Cd2Ga8Sb8TeS [Pm] by GGA-PBEsol -> volume 28.7 Å³ per atom
orthorhombic PtCu$_3$ [Fmmm] by EAM (force field) -> volume 11.8 Å³ per atom
monoclinic ordered Cs$_2$As$_{0.5}$P$_{2.5}$ [Cm] by vdW-DF3-opt1 -> volume 34.8 Å³ per atom
orthorhombic Tl$_3$AgH$_4$ [Imm2] by PET-MAD-S 1.6 (machine-learned potential) (remark: doubtful: it relaxed to a cell whose proportions differ from the given one's by over 8%) -> volume 17.0 Å³ per atom
monoclinic Ca$_2$LaInS$_4$ [P2/m] by MACE-MPA-0+D3(BJ) (machine-learned potential) -> volume 24.4 Å³ per atom
orthorhombic ordered Mg$_{0.5}$Cd$_{0.5}$Pt$_2$Ga [Cmmm] by OFR2 -> volume 15.3 Å³ per atom
monoclinic Hf$_6$Zr$_2$C$_4$N [C2/m] by HISS -> volume 15.1 Å³ per atom
triclinic Ir$_4$Rh$_6$Ni$_3$Pt [P1] by HSE -> volume 13.2 Å³ per atom
tetragonal BaMgGe [P4/nmm] by optB88-vdW -> volume 28.9 Å³ per atom [measured: volume = 28.42 Å³/atom (diffraction)]
monoclinic RuSe$_2$ (ruthenium diselenide) [C2/m] by rVV10 -> volume 21.0 Å³ per atom [measured: RuSe2 (Pa-3): volume = 17.41 Å³/atom (diffraction)]
cubic SrZrF$_6$ (strontium hexafluorozirconate) [Fm$\bar{3}$m] by r²SCAN -> volume 21.8 Å³ per atom
Zr3Ti3CoS2 [P-62m] by DFT-LDA -> volume 15.3 Å³ per atom
monoclinic ZrIr$_2$Co [C2/m] by r²SCAN -> volume 14.6 Å³ per atom
In3Al2N2P3 [Imm2] by CHGNet 0.3.0 (machine-learned potential) (remark: doubtful: it relaxed to a cell whose proportions differ from the given one's by over 8%) -> volume 19.3 Å³ per atom
Hf5Cr3Zn4N4 [Cm] by r²SCAN (remark: doubtful: the cells may differ in a second way, such as a distortion that only some of them made, so their differences needn't come from the stated change) -> volume 14.0 Å³ per atom
Ta2NiAl3 [R-3m] by GGA-PBEsol -> volume 14.5 Å³ per atom
rhombohedral Ta$_2$W$_3$Mo$_2$ [R$\bar{3}$m] by r2SCAN+SOC -> volume 16.3 Å³ per atom
trigonal MgZn$_2$O$_3$ [P$\bar{3}$m1] by rigid-ion Morse (force field) -> volume 9.2 Å³ per atom
MnP-type palladium monosilicide by MACE-MPA-0 (machine-learned potential) -> volume 14.7 Å³ per atom [measured: volume = 14.51 Å³/atom (diffraction)]
trigonal Ba$_3$Pb$_2$Nb$_4$O$_{15}$ [P3m1] by HSE -> volume 14.0 Å³ per atom
Ca2LaFe3O9 [P-3m1] by BEEF-vdW -> volume 11.2 Å³ per atom
orthorhombic Au$_2$In$_2$Bi [Cmc2$_1$] by PET-MAD-S 1.6 (machine-learned potential) -> volume 23.9 Å³ per atom
Cu4SiGeTe6 [Cm] by BLYP -> volume 30.1 Å³ per atom
2H-LiNbS$_2$ [P6$_3$/mmc] by MACE-MPA-0+D3(BJ) (machine-learned potential) -> volume 15.3 Å³ per atom [measured: volume = 15.49 Å³/atom (diffraction)]
Sc3Ga5N8 [I-4m2] by MACE-MPA-0+D3(BJ) (machine-learned potential) -> volume 12.4 Å³ per atom
La4YIn5 [P4/mmm] by GGA-PBEsol -> volume 28.7 Å³ per atom
tetragonal Sc$_2$Pt$_2$In [P4/mbm] by GGA-PBEsol -> volume 18.6 Å³ per atom
monoclinic ordered CaS$_{0.8}$Se$_{0.2}$ [C2/m] by HSE -> volume 23.8 Å³ per atom
cubic KNa$_2$Sb [Fm$\bar{3}$m] by MS0 -> volume 28.3 Å³ per atom
monoclinic ordered Sn$_{0.4}$Ge$_{0.6}$S$_{0.2}$Te$_{0.8}$ [Cm] by r²SCAN -> volume 29.9 Å³ per atom
monoclinic V$_2$OH$_4$ [C2/m] by r2SCAN+rVV10 -> volume 6.9 Å³ per atom
Zr5TiO8 [Cmmm] by GGA-PBEsol -> volume 11.8 Å³ per atom